formula & space group & functional & remark & result & measured \\
\hline
Bi4STeSe4 & Cm & PET-MAD-S 1.6+D3(BJ) (machine-learned potential) & - & shear modulus (VRH average) 18.50 GPa; modulus of elasticity (Hill average) 47.01 GPa; highest Γ-point phonon frequency of the simulation cell 222.8 1/cm; mixing enthalpy with respect to Cm Bi$_4$STe$_5$ and Cm Bi$_4$SSe$_5$ -6.298 meV/atom; Voigt-Reuss-Hill Poisson ratio ν$_{VRH}$ 0.270 & - \\
Ru$_5$Ti$_4$Ge & No. 123 & SevenNet-l3i5 (machine-learned potential) & - & shear modulus (VRH average) 65.75 GPa; modulus of elasticity (Hill average) 181.7 GPa; elastic stiffness c11 342.4 GPa; elastic stiffness c12 210.9 GPa; elastic stiffness c13 204.6 GPa; elastic stiffness c33 373.7 GPa & - \\
AlSb & - & SOGGA11 & - & shear modulus (VRH average) 24.92 GPa; modulus of elasticity (Hill average) 65.00 GPa; elastic stiffness c11 78.25 GPa; elastic stiffness c12 43.88 GPa; elastic stiffness c44 31.96 GPa; highest Γ-point phonon frequency of the simulation cell 343.6 1/cm & shear modulus 31.9 GPa, Young's modulus 79.4 GPa (zincblende, isotropic polycrystal average), C11 87.69 GPa (zinc blende, 300 K), C12 44.27 GPa (single crystal, 300 K), C44 41.6 GPa (300 K) \\
Sc$_5$SeS$_5$ & No. 12 & PET-OMAD-S (machine-learned potential) & - & shear modulus (VRH average) 52.18 GPa; modulus of elasticity (Hill average) 129.0 GPa; Voigt-Reuss-Hill Poisson ratio ν$_{VRH}$ 0.236; speed of sound (longitudinal, polycrystalline) 6.378 km/s; polycrystalline transverse sound velocity 3.751 km/s; θ$_D$^el 464.8 K & - \\
cubic BaZrO3 & Pm-3m & MACE-MPA-0 (machine-learned potential) & - & shear modulus (VRH average) 85.49 GPa; modulus of elasticity (Hill average) 215.5 GPa; elastic stiffness c11 285.3 GPa; elastic stiffness c12 81.91 GPa; elastic stiffness c44 76.13 GPa; Voigt-Reuss-Hill Poisson ratio ν$_{VRH}$ 0.260 & shear modulus 97.2 GPa (polycrystal, 96% dense, 298 K), Young's modulus 240.5 GPa (polycrystal, 96% dense, 298 K), Poisson's ratio 0.237 (polycrystal, 96% dense, 298 K) \\
Rb4ZnP2 & R-3m & PET-MAD-S 1.6 (machine-learned potential) & - & shear modulus (VRH average) 6.71 GPa; modulus of elasticity (Hill average) 17.69 GPa; elastic stiffness c11 25.61 GPa; elastic stiffness c12 11.85 GPa; elastic stiffness c13 8.94 GPa; elastic stiffness c33 36.46 GPa & - \\
Zn$_2$MgSrF$_8$ & No. 65 & DFT (PBEsol) & - & shear modulus (VRH average) 30.68 GPa; modulus of elasticity (Hill average) 82.62 GPa; Voigt-Reuss-Hill Poisson ratio ν$_{VRH}$ 0.347; speed of sound (longitudinal, polycrystalline) 5.589 km/s; polycrystalline transverse sound velocity 2.708 km/s & - \\
AlGa$_2$In$_2$N$_5$ & No. 8 & DFT (PBEsol) & - & shear modulus (VRH average) 80.75 GPa; modulus of elasticity (Hill average) 208.5 GPa; Voigt-Reuss-Hill Poisson ratio ν$_{VRH}$ 0.291; theoretical Vickers hardness (H$_v$, empirical model) 12.19 GPa & - \\
Ti$_2$NiO$_5$ & No. 63 & rigid-ion Morse (force field) & doubtful: it relaxed to a cell whose proportions differ from the given one's by over 8% & shear modulus (VRH average) 78.53 GPa; modulus of elasticity (Hill average) 203.7 GPa; Voigt-Reuss-Hill Poisson ratio ν$_{VRH}$ 0.297; speed of sound (longitudinal, polycrystalline) 8.035 km/s; polycrystalline transverse sound velocity 4.317 km/s; θ$_D$^el 634.9 K & - \\
SnZnCs$_2$Se$_4$ & No. 121 & hybrid DFT (HSE06) & - & shear modulus (VRH average) 10.58 GPa; modulus of elasticity (Hill average) 26.79 GPa; elastic stiffness c11 31.82 GPa; elastic stiffness c12 9.62 GPa; elastic stiffness c13 5.42 GPa; elastic stiffness c33 77.45 GPa & - \\
CoPtNi3 & R3m & EAM (force field) & - & shear modulus (VRH average) 63.51 GPa; modulus of elasticity (Hill average) 170.5 GPa; elastic stiffness c11 285.7 GPa; elastic stiffness c12 141.5 GPa; elastic stiffness c13 119.1 GPa; elastic stiffness c33 293.9 GPa & - \\
ordered ZnSe$_{0.75}$Te$_{0.25}$ & No. 121 & SevenNet-l3i5 (machine-learned potential) & - & shear modulus (VRH average) 19.41 GPa; modulus of elasticity (Hill average) 51.92 GPa; elastic stiffness c11 68.72 GPa; elastic stiffness c12 45.93 GPa; elastic stiffness c13 45.76 GPa; elastic stiffness c33 67.35 GPa & - \\